Q: What does HSEsol give for GdCuOSe (P4/nmm) (remark: without LO-TO splitting)?
A: The ω_max(Γ) is 517 1/cm.

Task: estimate the DFT (PBEsol) result for ordered MgS₀.₅Te₀.₅ (P3m1) (remark: without LO-TO splitting).
Answer: ω_max(Γ) 343 1/cm

Q: What does MACE-MPA-0 (machine-learned potential) give for ordered CdS₀.₇₅Te₀.₁₂₅Se₀.₁₂₅ (Pm) (remark: without LO-TO splitting)?
A: The ω_max(Γ) is 263 1/cm.

Q: What does DFT (PBEsol) give for stannite-type AZTS ((110) biaxial strain, ε = +1%) (remark: without LO-TO splitting)?
A: The ω_max(Γ) is 327 1/cm.

Q: What does DFT (PBEsol) give for SrMg₂TeO₆ (R3̄) (remark: without LO-TO splitting)?
A: The ω_max(Γ) is 720 1/cm.

Task: estimate the DFT (PBEsol) result for hafnium monosilicide (P6₃/mmc) (remark: without LO-TO splitting).
Answer: ω_max(Γ) 390 1/cm

Task: estimate the PET-OMAD-S (machine-learned potential) result for Zr₃Co (Cmcm) (applied [010]–[001] shear of +1.5%) (remark: without LO-TO splitting).
Answer: ω_max(Γ) 212 1/cm

Task: estimate the DFT (PBEsol) result for ZnSnBi2 (I-42d) (remark: without LO-TO splitting).
Answer: ω_max(Γ) 171 1/cm

Q: What does DFT (r2SCAN) give for barium metastannate (C2/m) (remark: without LO-TO splitting)?
A: The ω_max(Γ) is 689 1/cm.
In experiments on BaSnO3 (cubic perovskite, Pm-3m), the highest zone-centre phonon is 723 cm⁻¹ (single crystal, LO3 mode, flux-grown, far-IR spectroscopy).

Task: estimate the EAM (force field) result for Pt₇Pd (Fm3̄m) (remark: without LO-TO splitting).
Answer: ω_max(Γ) 189 1/cm

Q: What does DFT (r2SCAN) give for ZrPtCoZn (I4̄m2) (remark: without LO-TO splitting)?
A: The ω_max(Γ) is 215 1/cm.

Q: What does DFT (LDA) give for Ge₂Se (Cmcm) (external pressure of 2 GPa) (remark: without LO-TO splitting)?
A: The ω_max(Γ) is 305 1/cm.

Task: estimate the DFT (PBEsol) result for ordered Mg₀.₂₅Hg₀.₂₅Zn₀.₅S (R3m) (remark: without LO-TO splitting).
Answer: ω_max(Γ) 375 1/cm

Q: What does rVV10 give for lead metastannate (C2/m) (remark: without LO-TO splitting)?
A: The ω_max(Γ) is 591 1/cm.

Task: estimate the MACE-MPA-0 (machine-learned potential) result for CdZr₃N (Pmmm) (remark: without LO-TO splitting).
Answer: ω_max(Γ) 468 1/cm

Q: What does SevenNet-0 (machine-learned potential) give for niobium(II) oxide (Pm3̄m) ((110) biaxial strain, ε = +3%) (remark: without LO-TO splitting)?
A: The ω_max(Γ) is 382 1/cm.

Q: What does DFT (PBEsol) give for ordered Sn₀.₂₅Si₀.₇₅ (R3̄m) ((0001) biaxial strain, ε = +3%) (remark: without LO-TO splitting)?
A: The ω_max(Γ) is 463 1/cm.

Q: What does DFT (PBEsol) give for In₂GaAs₂Sb (P3̄m1) (remark: without LO-TO splitting)?
A: The ω_max(Γ) is 144 1/cm.

Q: What does DFT (PBEsol) give for CV2 (P-3m1) (+3% uniaxial strain along [0001]) (remark: without LO-TO splitting)?
A: The ω_max(Γ) is 695 1/cm.

Task: estimate the DFT (PBEsol) result for Pd6In3Hf2Ga (Cmmm) (remark: without LO-TO splitting).
Answer: ω_max(Γ) 178 1/cm

Q: What does PET-OMAD-S (machine-learned potential) give for aluminium nitride (F4̄3m) (applied [001]–[110] shear of +1.2%) (remark: without LO-TO splitting)?
A: The ω_max(Γ) is 650 1/cm.
Experiment gives AlN (F-43m) a highest zone-centre phonon of 646 cm⁻¹ (film, infrared spectroscopic ellipsometry).

Q: What does DFT (PBEsol) give for BaGaBO3F2 (P63/m) (remark: without LO-TO splitting)?
A: The ω_max(Γ) is 1268 1/cm.

Task: estimate the DFT (r2SCAN) result for Hf₂TaAu (P4/mmm) (remark: without LO-TO splitting).
Answer: ω_max(Γ) 174 1/cm

Task: estimate the DFT (r2SCAN) result for AgCu2AsTe4 (I-42m) (+1.6% biaxial strain in the (001) plane) (remark: without LO-TO splitting).
Answer: ω_max(Γ) 195 1/cm

Q: What does PET-OMAD-S+D3(BJ) (machine-learned potential) give for Ba4SSe3 (Cmmm) (remark: without LO-TO splitting)?
A: The ω_max(Γ) is 179 1/cm.

Task: estimate the DFT (PBEsol) result for BaPdPbSi2 (I4mm) (on the lattice of BaPdGeSi2) (remark: without LO-TO splitting).
Answer: ω_max(Γ) 352 1/cm

Task: estimate the HSE12s result for Zr₂CuSn (P4/mmm) (with the lattice vectors of Ti₂CuSn) (remark: without LO-TO splitting).
Answer: ω_max(Γ) 304 1/cm

Task: estimate the DFT (r2SCAN) result for K₂BaTa₂O₇ (I4/mmm) (with the lattice vectors of K₂SrTa₂O₇) (remark: without LO-TO splitting).
Answer: ω_max(Γ) 828 1/cm

Q: What does PET-MAD-S 1.6 (machine-learned potential) give for TiAgAl₃ (P3m1) (remark: without LO-TO splitting)?
A: The ω_max(Γ) is 354 1/cm.

Q: What does BLYP+D3 give for CsKBr2 (R-3m) (remark: without LO-TO splitting)?
A: The ω_max(Γ) is 126 1/cm.

Task: estimate the GFN1-xTB (tight binding) result for anti-CdI2-type dititanium monoxide (applied [112̄0]–[11̄00] shear of +3%) (remark: without LO-TO splitting).
Answer: ω_max(Γ) 345 1/cm

Task: estimate the SevenNet-0 (machine-learned potential) result for Na₂ZnO₂ (R3̄m) (remark: doubtful: it relaxed to a cell whose proportions differ from the given one's by over 8%; without LO-TO splitting).
Answer: ω_max(Γ) 419 1/cm